Simulation summary

formula; symmetry; system; functional; remark; result; measured
Y2InGaO6; P-6m2; -; WC; -; theoretical bandgap 2.3 eV; -
rock-salt scandium arsenide; No. 225; -2% biaxial strain in the (001) plane; PBE; without LO-TO splitting; ω_max(Γ) 263 cm⁻¹; -
Fe2SeTe; No. 129; -; PBE+D3(BJ); -; "cell parameter a 3.551 Å; lattice parameter c 11.95 Å; volumetric mass density 7.014 g/cm3; mean nearest-neighbour distance 2.429 Å; minimum first-shell coordination distance d_min of Fe 2.386 Å; d_max from Fe to its first coordination shell 2.559 Å"; -
trigonal magnesium antimonide; -; -; r²SCAN+D3(BJ); -; "stiffness matrix element C33 90.98 GPa; stiffness matrix element C44 18.44 GPa; Voigt-Reuss-Hill Poisson ratio ν_VRH 0.307; polycrystalline longitudinal sound velocity 4.340 km/s; isotropic aggregate VS 2.291 km/s; Debye temperature derived from elastic moduli 258.8 K"; longitudinal speed of sound = 3.794 km/s (polycrystal, resonant ultrasound spectroscopy), transverse speed of sound = 1.98 km/s, Debye temperature = 241 K (single crystal, calorimetric, T^3 term of low-temperature heat capacity)
TeSe11; No. 5; +2.4% biaxial strain in the (001) plane; PBE+D3(BJ); -; "cell parameter a 14.49 Å; length of lattice vector b 8.335 Å; lattice parameter c 5.137 Å; volumetric mass density 5.333 g/cm3; mean nearest-neighbour distance 2.452 Å; minimum first-shell coordination distance d_min of Se 2.427 Å"; -
alpha-germanium telluride; -; -0.8% biaxial strain in the (0001) plane; PET-MAD-S 1.6 (machine-learned potential); without LO-TO splitting; ω_max(Γ) 151 cm⁻¹; unstrained GeTe (rhombohedral, R3m): highest zone-centre phonon = 122 cm⁻¹ (A1 mode, Raman)
nickel disilicide; No. 225; -1.6% biaxial strain in the (110) plane; LDA; -; "DOS within ~0.2 eV of EF 0.292 states/eV per atom; avg. Fermi velocity vF 6.331 10⁵ m/s; strain-induced change in total energy 5.790 meV per atom"; -
TaNbN2; Pc; -; PBEsol; -; "volumetric mass density 11.76 g/cm3; mean nearest-neighbour distance 2.203 Å; cell parameter a 4.084 Å; length of lattice vector b 4.084 Å; lattice parameter c 5.502 Å; lattice angle β of the conventional cell 111.8 degrees"; -
TiSnS4; -; atomically thin sheet, +1.5% biaxial strain in its plane; revPBE; -; ionization potential 6.5 eV; -
InBSb2; No. 160; -; PET-MAD-S 1.6 (machine-learned potential); -; "arithmetic mean of the Voigt and Reuss shear moduli 28.53 GPa; aggregate Young's modulus Y (VRH) 72.55 GPa; stiffness matrix element C11 77.81 GPa; stiffness matrix element C12 23.90 GPa; stiffness matrix element C13 40.74 GPa; stiffness matrix element C33 137.0 GPa"; -
rhenium; No. 225; -; PBE; -; "cell parameter a 3.913 Å; volumetric mass density 20.64 g/cm3; mean nearest-neighbour distance 2.767 Å"; Re (P63/mmc): density = 21.02 g/cm³ (given as specific gravity)
Th2Pd; No. 140; -; PBEsol; -; wavenumber of the lowest-lying optical phonon at the Brillouin zone centre (negative if imaginary) 62.82 cm⁻¹; -
NbMo3S8; Imm2; -2.4% uniaxial strain along [100]; PBE+D3(BJ); doubtful; DOS within ~0.4 eV of EF 0.245 states/eV per atom; -
Na2TaNbO6; No. 83; +3% biaxial strain in the (001) plane; PET-OMAD-S (machine-learned potential); -; "strain-induced change in total energy 17.05 meV per atom; mean in-plane stress (negative in compression) 7.224 GPa"; -
Ag5PS4Cl2; No. 38; +3.38% shear strain between [001] and [100]; PBEsol; without LO-TO splitting; ω_max(Γ) 501 cm⁻¹; -
HfTa2C3; No. 71; -; PBEsol; -; volume 11 A^3/atom; -
Pb5C3Ge2; P3m1; at 4.5 GPa; rev-vdW-DF2; -; volume 22 A^3/atom; -
hexagonal-diamond germanium; -; +1.2% biaxial strain in the (0001) plane; HSE06; -; theoretical minimum direct energy gap 0.172 eV; -
1T-platinum diselenide; No. 164; -; rev-vdW-DF2; -; B0 60 GPa; -
ZnGa2S4; I-42m; -; PBEsol; -; "wavenumber of the lowest-lying optical phonon at the Brillouin zone centre (negative if imaginary) 101.5 cm⁻¹; mean clamped-ion dielectric constant 6.294; long-wavelength refractive index n∞ averaged over polarisation directions 2.509"; -
yttrium tantalate; No. 119; -; LDA; -; theoretical minimum direct energy gap 3.024 eV; YTaO4 (C2/c): optical gap = 5.0 eV (single crystal, absorption edge from Tauc plots of polarized transmittance)
Hf5Nb3; Pm; at 10 GPa; WC; -; DOS within ~0.2 eV of EF 1.057 states/eV per atom; -
h-boron nitride; No. 194; +1.5% biaxial strain in the (0001) plane; LDA; -; volume 9 A^3/atom; unstrained BN (P63/mmc): volume = 9.04 Å³/atom (diffraction)
HfZrSn2Se8; -; atomically thin sheet, +2.4% uniaxial strain in its plane, at right angles to a shortest lattice vector, other dimensions held; PBEsol; -; wavenumber of the lowest-lying optical phonon at the Brillouin zone centre (negative if imaginary) 20.51 cm⁻¹; -
hafnium silicate; No. 65; -; MACE-MPA-0 (machine-learned potential); -; "arithmetic mean of the Voigt and Reuss shear moduli 129.8 GPa; aggregate Young's modulus Y (VRH) 327.8 GPa; Voigt-Reuss-Hill Poisson ratio ν_VRH 0.263; polycrystalline longitudinal sound velocity 7.408 km/s; isotropic aggregate VS 4.202 km/s; Debye temperature derived from elastic moduli 641.6 K"; HfSiO4 (I41/amd): Young's modulus = 297 GPa (powder, nanoindentation)
NbNI; No. 187; -; rev-vdW-DF2; -; formation energy from the elements -0.3 eV/atom; -
InB5P6; No. 8; -; PET-OMat-S (machine-learned potential); without LO-TO splitting; ω_max(Γ) 777 cm⁻¹; -
YGa2N3; No. 8; -; PBE; -; CBM effective mass 0.15 m0; -
Mn2OSe; No. 115; +2% biaxial strain in the (001) plane, other dimensions held; rVV10+U; -; net magnetization 0.0 μB/atom; -
V7AgO12; No. 12; -; r2SCAN; -; net magnetization 0.0 μB/atom; -
moganite (silica); -; +2% uniaxial strain along [001]; mBJ; doubtful; hole effective mass mh* harmonically averaged over directions 4.029 m0; -
Sr2TiMoO6; No. 87; -; r2SCAN; -; "DOS within ~0.2 eV of EF 0.321 states/eV per atom; electron spin polarization in an energy window around EF 67.47 %; highest spin moment of any atom 0.891 μ_B"; -